DFT results

rock-salt caesium chloride / r²SCAN / volume 43.0 Å³/atom; vs experimental value: volume = 43.24 Å³/atom (diffraction)
SnMgSiGeN4 in Cm, No. 8, +1% biaxial strain in the (001) plane / r²SCAN / volume 12.8 Å³/atom
zinc-blende aluminium nitride, +2% biaxial strain in the (111) plane, other dimensions held / r²SCAN (remark: without LO-TO splitting) / top optical phonon 640 cm-1; vs experimental value: AlN (F-43m): highest zone-centre phonon = 646 cm⁻¹ (film, infrared spectroscopic ellipsometry)
In2AsSb in P-4m2, No. 115 / PBE / energy of formation -0.17 eV/atom
Nb4Zn3Al6Si3 in Pmm2, No. 25, -1% biaxial strain in the (010) plane / PBEsol / volume 14.8 Å³/atom
GaTaCGe in P3m1, No. 156 / MACE-MPA-0 (machine-learned potential) / bulk modulus 86 GPa
Ag2CoSn in Pm, No. 6, no spin / PBEsol / density of states within about 0.4 eV of the Fermi level 0.754 states/eV per atom / energy relative to the ferromagnetic start 41.52 meV per Co atom
Co3SeSn2Te in R3m, No. 160, -4.5% biaxial strain in the (10-10) plane, other dimensions held / PET-OMat-S (machine-learned potential) / energy relative to the unstrained cell 54.20 meV/atom / mean in-plane stress, positive in tension -12.55 GPa
CdHgZnTe3 in Imm2 / revTPSS / hole mass (harmonic mean over directions) 0.121 m_e
HfWSi4 in F222 / PBE / volume 14.9 Å³/atom
wurtzite indium(III) antimonide, -0.75% uniaxial strain along [1-100] / PBEsol / lowest optical phonon at the zone centre (negative if imaginary) 28.42 cm⁻¹
zinc-blende germanium carbide in F-43m, No. 216, -2.25% biaxial strain in the (110) plane / GW (G0W0@PBEsol) / theoretical smallest direct gap 4.595 eV
Al4TeSeS2 in P3m1, No. 156 / GW (G0W0@PBE) / theoretical smallest direct gap 2.133 eV
MoAsBr in P-6m2, No. 187 / LAK / density of states within about 0.2 eV of the Fermi level 0.807 states/eV per atom
ZrPtNi2Si4 in Pm, No. 6 / TPSS (remark: doubtful: it includes the strain energy of another functional's geometry) / energy of formation -0.48 eV/atom
Al2AsSb in P-4m2, No. 115, +1% biaxial strain in the (001) plane / GW (G0W0@PBE) / theoretical band gap 1.07 eV
TaNbO5 in Pmc21, No. 26 / rSCAN (remark: doubtful: it includes the strain energy of another functional's geometry) / energy of formation -2.92 eV/atom
PtCo3GeSi3 in R3, No. 146 / PBEsol / volume 11.8 Å³/atom
NiAl2 in P-3m1, No. 164 / PBE / volume 13.9 Å³/atom
tetragonal BaNi2As2, -1.2% uniaxial strain along [110] / PBEsol / lattice constant a 4.047 Å / lattice constant c 11.77 Å / density 6.972 g/cm³ / mean distance to the nearest neighbour 2.535 Å / shortest distance from Ni to its first shell of neighbours 2.330 Å / longest distance from Ni to its first shell of neighbours 2.330 Å; vs experimental value: unstrained BaNi2As2 (ThCr2Si2 type, I4/mmm): a = 4.136, c = 11.66 Å (single crystal, 200 K, single-crystal neutron diffraction)
LiAgMn2O4 in P2/m, No. 10, spins alternating (100) planes / PBE / largest spin moment on one atom 3.577 μB / energy relative to the ferromagnetic start -3.95 meV per Mn atom
MoSTe in Cm, +3% uniaxial strain along [001] / PBE+D3(BJ) / longest distance from S to its first shell of neighbours 2.424 Å / mean transverse strain -0.826 %
Cs2RbTaO8 in I-42m, +1% biaxial strain in the (001) plane / LDA (remark: doubtful) / hole mass (harmonic mean over directions) 5.772 m_e
BaSnZr2O6 in Pmm2 / PW91 / mean electron mass 0.74 m_e
Ga2Al2SnO8 in C2/m, No. 12, +3% uniaxial strain along [001], other dimensions held / PET-OMAD-S (machine-learned potential) / energy relative to the unstrained cell 9.004 meV/atom / uniaxial stress, positive in tension 8.644 GPa
Pb2TiZrO6 in P4/mmm, No. 123 / SevenNet-l3i5 (machine-learned potential) / elastic constant C44 69.07 GPa
KCoF3 in P4/mmm, at 6 GPa / r²SCAN / volume 12.4 Å³/atom; vs experimental value: KCoF3 (Pm-3m) at ambient pressure: volume = 13.49 Å³/atom (diffraction)
Cd3HgSTe3 in Pmm2 / PET-OMat-S (machine-learned potential) / shear modulus (Hill average) 13.69 GPa / Young's modulus (Hill average) 36.57 GPa
HfSiO4 in P-421m, at 2.5 GPa / r²SCAN / lattice constant a 4.469 Å / lattice constant c 5.946 Å / density 7.569 g/cm³ / mean distance to the nearest neighbour 1.826 Å / shortest distance from O to its first shell of neighbours 1.774 Å / longest distance from O to its first shell of neighbours 2.039 Å; vs experimental value: HfSiO4 (tetragonal, I41/amd) at ambient pressure: density = 7 g/cm³ (298 K)
Nb2CSn MAX phase / PBEsol / density of states within about 0.2 eV of the Fermi level 0.438 states/eV per atom
Pb3ZrTi2O9 in Cmmm, No. 65 / LAK / theoretical smallest direct gap 2.733 eV
W2Mo2S5Se3 in Pm, No. 6, -2.4% uniaxial strain along [100] / HSE06@PBE / theoretical smallest direct gap 1.651 eV